Computed values

r²SCAN+rVV10 predicts that RhPd2Bi (Pmma) has a magnetic moment of 0.00 μB per atom.
HSE06+D3 predicts that ordered ZnTe0.5Se0.5 (R3m) has a formation energy of -0.65 eV per atom.
DFT-r2SCAN predicts that Fe3Sn7 (Im-3m) (spin polarization neglected) has a bulk modulus of 107 GPa.
DFT-PBEsol gives Hg3BeS4 (I-42m) a bulk modulus of 68 GPa.
DFT-r2SCAN gives Ag8Al3 (C2/m) a density of 8.60 g/cm³, an energy above competing phases of 28 meV/atom, a cohesive energy of 3.10 eV/atom and a states at Fermi level of 0.27 per eV per atom.
DFT-r2SCAN gives CaGa2Sb2 (R-3m) a magnetic moment of 0.00 μB per atom.
DFT-r2SCAN gives the Mn2ScO5 (100) surface (Cmcm) a surface energy of 0.80 J/m².
r²SCAN+rVV10 predicts that the MgRh2Ge (110) surface (Fm-3m) has a work function of 4.47 eV.
r²SCAN+U gives GdMn3V4O12 (Im-3) a magnetic moment of 1.35 μB per atom.
DFT-HSE06 predicts that Ti2SnO6 (P42/mnm) has a calculated band gap of 3.32 eV.
the study of a defect (r²SCAN, against HSE06's band edges) gives an interstitial Be atom in wurtzite cadmium(II) telluride a defect's formation energy in mid-gap, under the growth that favours it of 1.54 eV and an interstitial's formation energy in mid-gap, from its element of 1.54 eV.
r²SCAN0 gives wolframite-type magnesium tungsten oxide (P2/c) a magnetic moment of 0.00 μB per atom.
DFT-r2SCAN predicts that the Ra3Ti2O7 (010) surface (Fmm2) has an ionization energy of 3.13 eV.
r²SCAN+rVV10 predicts that Na2Te4O9 (disodium tetratellurite) (P-1) has a volume of 15.0 Å³ per atom. As measured, Na2Te4O9 (Pccn) has a volume of 15.48 Å³/atom (298 K, diffraction).
PBE0 gives Ca12V7WO32 (P1) a formation energy of -2.90 eV per atom.
DFT-r2SCAN gives Zr2SeS2 (C2/m) a shear modulus of 47 GPa and a Young's modulus of 117 GPa.
DFT-PBEsol predicts that the CuAsTe (011) surface (Pnma) has a surface energy of 0.40 J/m².
DFT-PBEsol gives Cr3RhN (Pm-3m) a bulk modulus of 256 GPa.
DFT-r2SCAN gives the (301) surface of Co5Ir4 (I4/mmm) a surface energy of 2.10 J/m².
DFT-r2SCAN gives Ce5CO4 (I4/m) a formation energy of -2.59 eV per atom.
the study of adsorption in HSE06+D4 (starting from r²SCAN+rVV10's structures) predicts that the RuMo2Se4 (001) surface (P-1) (slab: large) has an adsorption energy of CO by HSE06+D4 of -1.71 eV.
r²SCAN+D4 gives HfXe15N16H16O48F32 (Cm) (remark: the magnetic order is undecided) a magnetic moment of 0.02 μB per atom.
DFT (r²SCAN) predicts that trirutile Cr2WO6 (start: r²SCAN) has a band gap of the r2SCAN run from which G0W0 starts of 1.19 eV.
HSE06+D3 predicts that α-bismuth trioxide (P21/c) has a magnetic moment of 0.00 μB per atom.
DFT-HSE06 gives AgIn2AlSb2Te2 (P-4m2) a calculated band gap of 0.83 eV.
r²SCAN+rVV10 predicts that NiHfBr6 (P-31c) has an exfoliation energy of 13.0 meV/Å² and an exfoliation energy without the dispersion term of 2.22 meV/Å².
DFT-r2SCAN predicts that DyPaO4 (I41/amd) (remark: 4f moments left out) has a magnetic moment of 0.00 μB per atom.
G0W0@r²SCAN, before the exciton gives perovskite cadmium metastannate a calculated band gap by G0W0, before the exciton of 2.83 eV.
DFT-r2SCAN gives SrSi2-type barium silicide a density of 4.20 g/cm³, an energy above competing phases of 21 meV/atom and a cohesive energy of 4.23 eV/atom. In experiments on BaSi2 (orthorhombic BaSi2 type, Pnma), the density is 3.54 g/cm³.
DFT-r2SCAN gives τ-manganese aluminum (P4/mmm) a calculated band gap of 0.00 eV.
rev-vdW-DF2 gives BiAsTeSe2 (R3m) a calculated band gap of 0.07 eV.
DFT-HSE06 gives CaSi2B2O8 (P-1) a calculated least direct gap of 8.40 eV.